With DD-r2SCANH, we obtain for ZrSSe (P3m1) a computed maximum bandgap in the neighbourhood of the Fermi energy of 1.071 eV and a computed HOMO-LUMO energy gap ΔEHL of 1.071 eV. Experimentally, ZrSSe (P-3m1) has a band gap of 1.46 eV (single crystal, n-type, approximate).
With DFT-HSE06, we obtain for GeSi₃C₃Sn (C2, #5) a computed maximum bandgap in the neighbourhood of the Fermi energy of 0.864 eV and a computed HOMO-LUMO energy gap ΔEHL of 0.864 eV.
Calculations on a Ti-on-Al substitution (Ti_Al) in ordered In₀.₈Al₀.₂Sb (I4̄, #82) (site fraction 1/4) with HSE06+SOC (remark: doubtful: the run may have ended in a false, metastable or unconverged electronic or spin state) yield a computed maximum bandgap in the neighbourhood of the Fermi energy of 0.592 eV, a computed HOMO-LUMO energy gap ΔEHL of 0.187 eV and a largest single-site spin moment (m_max) of 0.026 Bohr magnetons.
With mBJ, we obtain for Pd substituting for Si in β-Si3N4 (P63/m) (1 in 18) a computed maximum bandgap in the neighbourhood of the Fermi energy of 3.322 eV and a computed HOMO-LUMO energy gap ΔEHL of 0.922 eV. When undoped Si3N4 (amorphous) is measured, the band gap is 5.0 eV (approximate value).
With DFT-HSE06, we obtain for a neutral Au antisite on the Bi site (Au_Bi) in K₅AuBi₂ (R3̄m, #166) (32-atom host supercell) (remark: doubtful: the k-mesh, or the interpolation on it, may be too coarse) a computed maximum bandgap in the neighbourhood of the Fermi energy of 0.365 eV, a total magnetization of the cell of 2 Bohr magnetons and a largest single-site spin moment (m_max) of 0.127 Bohr magnetons.
Calculations on Ga₇P₂As₄Sb (Cm, #8) with DFT-HSE06 yield a computed maximum bandgap in the neighbourhood of the Fermi energy of 0.425 eV and a computed HOMO-LUMO energy gap ΔEHL of 0.425 eV.
With DFT-HSE06, we obtain for a neutral Cs vacancy in CsGaSe2 (C2/c) (32-atom cell) a computed maximum bandgap in the neighbourhood of the Fermi energy of 3.503 eV and a computed HOMO-LUMO energy gap ΔEHL of 0.000 eV.
With DFT-HSE06, we obtain for K₂Cd₂STe₂ (C2/m, #12) a computed maximum bandgap in the neighbourhood of the Fermi energy of 2.330 eV and a computed HOMO-LUMO energy gap ΔEHL of 2.330 eV.
With DFT (LDA), we obtain for Cu3VSe2Te2 (Cmm2) a computed maximum bandgap in the neighbourhood of the Fermi energy of 0.498 eV and a computed HOMO-LUMO energy gap ΔEHL of 0.498 eV.
Calculations on an Al-on-Sn substitution (Al_Sn) (next to 3 S and 3 Se) in Pb₃Sn₃S₄Se₂ (P1̄, #2) (site fraction 1/9) with rSCAN (remark: doubtful: the cells may differ in a second way, such as a distortion that only some of them made, so their differences needn't come from the stated change) yield a computed maximum bandgap in the neighbourhood of the Fermi energy of 0.713 eV.
Calculations on a two-dimensional crystal of NiCuC₄N₄ with optB88-vdW yield a computed maximum bandgap in the neighbourhood of the Fermi energy of 1.714 eV and a computed HOMO-LUMO energy gap ΔEHL of 0.657 eV.
With DFT-HSE06, we obtain for a neutral Sr antisite on the Ca site (Sr_Ca) in SrCa₂TeO₆ (R3̄, #148) (40-atom host supercell) a computed maximum bandgap in the neighbourhood of the Fermi energy of 5.200 eV and a computed HOMO-LUMO energy gap ΔEHL of 5.200 eV.
Calculations on ordered Ge₀.₃Si₀.₇ (I4̄m2, #119) with rev-vdW-DF2 yield a computed maximum bandgap in the neighbourhood of the Fermi energy of 0.402 eV and a computed HOMO-LUMO energy gap ΔEHL of 0.402 eV. Experimentally, Ge0.3Si0.7 (alloy, amorphous) has an optical gap of 1.5 eV (film, hydrogenated (a-SiGe:H), Tauc plot).
With DFT-HSE06, we obtain for MgNbOsGa (F-43m) a computed maximum bandgap in the neighbourhood of the Fermi energy of 0.971 eV and a computed HOMO-LUMO energy gap ΔEHL of 0.971 eV.
Calculations on a Sn-on-In substitution (Sn_In) (site 1 of 4) in In₄Al₃As₆Sb (Cm, #8) (site fraction 1/12) with DFT-r2SCAN yield a computed maximum bandgap in the neighbourhood of the Fermi energy of 0.404 eV and a computed HOMO-LUMO energy gap ΔEHL of 0.000 eV.
With DFT (LDA), we obtain for a neutral O interstitial in AgS2 (P2/c) (24-atom cell) a computed maximum bandgap in the neighbourhood of the Fermi energy of 0.739 eV and a computed HOMO-LUMO energy gap ΔEHL of 0.000 eV.
With DFT-HSE06, we obtain for a Te-on-Sb substitution (Te_Sb) in In₆P₂As₃Sb (P4̄m2, #115) (site fraction 1/4) a computed maximum bandgap in the neighbourhood of the Fermi energy of 0.373 eV and a computed HOMO-LUMO energy gap ΔEHL of 0.000 eV.
Calculations on ordered Ga₀.₆Al₀.₄P₀.₆Sb₀.₄ (Cm, #8) with DD-RSH-CAM yield a computed maximum bandgap in the neighbourhood of the Fermi energy of 0.941 eV and a computed HOMO-LUMO energy gap ΔEHL of 0.941 eV.
With DFT-HSE06, we obtain for a Nb-on-Cr substitution (Nb_Cr) in Cr₂Ag₂SbS₆ (C2/m, #12) (site fraction 1/6) a computed maximum bandgap in the neighbourhood of the Fermi energy of 0.661 eV, a computed HOMO-LUMO energy gap ΔEHL of 0.661 eV, a total magnetization of the cell of 14 Bohr magnetons and a largest single-site spin moment (m_max) of 2.926 Bohr magnetons.
With DFT-HSE06, we obtain for a La-on-Hf substitution (La_Hf) in scheelite HfGeO₄ (site fraction 1/4) a computed maximum bandgap in the neighbourhood of the Fermi energy of 4.987 eV, a computed HOMO-LUMO energy gap ΔEHL of 0.458 eV, a total magnetization of the cell of 1 Bohr magnetons and a largest single-site spin moment (m_max) of 0.328 Bohr magnetons.
Calculations on Li₃HTeO₄ (P2₁/m, #11) with DD-r2SCANH yield a computed maximum bandgap in the neighbourhood of the Fermi energy of 6.697 eV and a computed HOMO-LUMO energy gap ΔEHL of 6.697 eV.
Calculations on a Pd-on-Cu substitution (Pd_Cu) in chalcostibite CuSbS₂ (site fraction 1/8) with DFT-HSE06 yield a computed maximum bandgap in the neighbourhood of the Fermi energy of 1.069 eV and a computed HOMO-LUMO energy gap ΔEHL of 0.000 eV. In the lab, CuSbS2 (Pnma) shows an optical gap of 1.4 eV (taken as an indirect edge, at an unstated temperature, by diffuse reflectance, on a powder).
Calculations on a Ru-on-Ga substitution (Ru_Ga) in delafossite CuGaO₂ (25% Ru doping) with DD-RSH-CAM yield a computed maximum bandgap in the neighbourhood of the Fermi energy of 2.813 eV, a computed HOMO-LUMO energy gap ΔEHL of 2.813 eV, a total magnetization of the cell of 1 Bohr magnetons and a largest single-site spin moment (m_max) of 0.922 Bohr magnetons. In experiments on undoped CuGaO2 (R-3m), the band gap is 2.55 eV (powder, optical absorption).
With M05, we obtain for ordered AgTe₀.₅SSe₀.₅ (Cc, #9) a computed maximum bandgap in the neighbourhood of the Fermi energy of 3.339 eV and a computed HOMO-LUMO energy gap ΔEHL of 3.339 eV.